DFT results

BaNNbO2 [P4mm] by MACE-MPA-0 (machine-learned potential) -> cell volume per atom 14.9 A^3/atom
Y2TiAl9 [P-3m1] by LDA -> density of states N(E) averaged over approximately EF ± 0.4 eV 0.329 states/eV per atom, E_mix (ref. YAl3 and TiAl3, both Pm-3m) 20.19 meV/atom
Al3InPSb3 [R3m], [11-20] axis strained uniaxially by -2% by r²SCAN -> calculated energy band gap 0.60 eV
MnNi4Pt [Cmmm], [100] axis strained uniaxially by +1.5% by HSE12s -> magnetization M 1.44 μB per atom
Cu2ZrAs2 [P-3m1] by PBEsol -> K0 125 GPa
Ba2O9SrW2 [R-3m] by PBEsol (remark: without LO-TO splitting) -> highest Γ-point phonon frequency 871 cm^-1
Ga3InP3Sb [P3m1], biaxially strained by +1.6% in the (11-20) plane by PBEsol -> lowest optical phonon frequency at Γ (imaginary shown as negative) 42.27 cm^-1
PtRh2Ru [I-4m2], [001] axis strained uniaxially by +1.5% by PET-OMat-S (machine-learned potential) -> lowest optical phonon frequency at Γ (imaginary shown as negative) 141.1 cm^-1
Nb5S12TaZr2 [P1] by LDA (remark: doubtful: it includes the strain energy of another functional's geometry) -> ΔHf -1.24 eV per atom
CaLa2O6Ti [R-3] by r²SCAN -> ΔHf -3.56 eV per atom
Pt2Se3Te3Ti [P3m1], fixed HfPt2Se3Te3 cell by rVV10 -> density of states N(E) averaged over approximately EF ± 0.2 eV 0.357 states/eV per atom
MgPbSe2 [P-3m1] by r²SCAN -> direction-averaged hole mass mh (harmonic mean) 0.290 m_e
CsCl-type titanium monoaluminide by GW (G0W0@PBEsol) -> density of states N(E) averaged over approximately EF ± 0.2 eV 1.177 states/eV per atom, ⟨vF⟩ 2.678 10⁵ m/s
F6MgNaRb2 [Fm-3m] by LAK (remark: doubtful: it includes the strain energy of another functional's geometry) -> ΔHf -3.04 eV per atom
Bi2BrIS2 [Pmm2] by rVV10 (remark: doubtful: it relaxed to a cell whose proportions differ from the given one's by over 8%) -> effective mass of electrons 0.18 m_e
CaN2Zr [R-3m], at 8 GPa by M06-SX -> calculated energy band gap 1.61 eV
ordered Zr2Si0.5Ge0.5 [Imma] by PET-OMat-S (machine-learned potential) -> K0 111 GPa
AlBGa2P4 [R3m] by PET-MAD-S 1.6 (machine-learned potential) -> cell volume per atom 18.1 A^3/atom
VInSbF6 [P3], +2% biaxial strain in the (0001) plane by rVV10 -> largest local magnetic moment (spin contribution) 2.286 μ_B, strain energy 3.031 meV/atom, average in-plane stress (tensile positive) 1.480 GPa
Al2SiTe [I-42d] by PBE0 -> lowest optical phonon frequency at Γ (imaginary shown as negative) 80.63 cm^-1
LaYGa2 [Amm2] by PBEsol (remark: without LO-TO splitting) -> highest Γ-point phonon frequency 202 cm^-1
ordered Sn0.25Si0.75 [Pmmn], biaxially strained by -1.5% in the (010) plane by HSE06 -> lowest optical phonon frequency at Γ (imaginary shown as negative) 75.35 cm^-1
In2Sn [C2/m] by PBEsol (remark: without LO-TO splitting) -> highest Γ-point phonon frequency 112 cm^-1
BiIn2SbTe6 [Pm] by rVV10 -> lowest optical phonon frequency at Γ (imaginary shown as negative) 28.73 cm^-1
Mg2CoSn [P63/mmc], +2% uniaxial strain along [11-20] by SevenNet-0 (machine-learned potential) -> cell volume per atom 18.3 A^3/atom
CaO6SnTe [P312] by PBEsol -> effective mass of electrons 0.41 m_e
HgNi4Sb [C2/m] by PBEsol (remark: without LO-TO splitting) -> highest Γ-point phonon frequency 223 cm^-1
AlVO4 [C2/m] by SOGGA11 -> cell volume per atom 11.5 A^3/atom
AlNTi2 [R3m] by r²SCAN -> density of states N(E) averaged over approximately EF ± 0.4 eV 0.429 states/eV per atom
2H-carborundum [P63mc], [0001] axis strained uniaxially by -1.5% by PBEsol (remark: without LO-TO splitting) -> highest Γ-point phonon frequency 851 cm^-1; vs measured: unstrained SiC (3-layer polytype, F-43m): highest zone-centre phonon = 795 cm⁻¹ (Raman)
Ge2Si2TiZr [F222] by r2SCAN+SOC -> ΔHf -0.45 eV per atom
Al5As5GaP [P3m1] by r²SCAN (remark: without LO-TO splitting) -> highest Γ-point phonon frequency 443 cm^-1